compound; space group; case; theory; remark; result; experimental value
orthorhombic perovskite KNbO3; -; initial structure: Pm; PBEsol; -; formation energy from the elements -2.61 eV atom⁻¹; formation enthalpy = -1336 kJ/mol (orthorhombic perovskite, powder, 298 K, oxide melt solution calorimetry with thermochemical cycle)
natrite (Na2CO3); -; -; LDA; -; cell volume per atom 10.6 Å3/atom; volume = 11.56 Å³/atom (295 K, diffraction)
ordered GaSe0.75S0.25; P3m1, no. 156; -; TPSS; -; calculated bandgap 1.06 eV; -
Bi1 Cd1 O6 V1; P-1, no. 2; -; r²SCAN; doubtful: it includes the strain energy of another functional's geometry; formation energy from the elements -1.58 eV atom⁻¹; -
Mo1 Se2 Te2 Zr1; Cm, no. 8; uniaxial strain ε = +2% along [001]; PBE+D3(BJ); -; "lattice parameter a 14.28 Å; lattice constant b 3.207 Å; c-axis length 6.463 Å; density 6.904 g/cm3; mean distance to the closest neighbouring atom 2.657 Å; minimum first-shell coordination distance d_min of Se 2.526 Å"; -
Cl3 Cs1 Sc1; P63/mmc, no. 194; -; r²SCAN; doubtful: it includes the strain energy of another functional's geometry; formation energy from the elements -2.31 eV atom⁻¹; -
ordered Sn0.25Ge0.625Si0.125; R3m, no. 160; (0001) biaxial strain, ε = -3%; LDA; -; D(E) averaged from about 0.2 eV below to about 0.2 eV above EF 0.210 states/eV per atom; -
cassiterite (SnO2); -; uniaxial strain ε = -0.75% along [001]; PBE; -; softest optical mode frequency at q = 0 (negative if unstable) 109.0 cm⁻¹; -
ordered W0.5Mo0.5S2; P-6m2, no. 187; -; r2SCAN+rVV10; -; calculated bandgap 0.89 eV; W0.5Mo0.5S2 (alloy, P63/mmc): band gap = 1.4 eV (photoluminescence at ambient conditions)
Re1 S4 Sn1; P-6m2, no. 187; -; PBE+D3(BJ); -; cell volume per atom 19.6 Å3/atom; -
ordered Zr0.5Hf0.5O2; P21/m, no. 11; -; PBEsol; -; formation energy from the elements -3.58 eV atom⁻¹; -
Os1 S1 Sb1; P21/c, no. 14; -; optB88-vdW; -; calculated direct band gap 1.137 eV; band gap = 1.2 eV (thermal gap, from data above 700 K, resistivity vs temperature)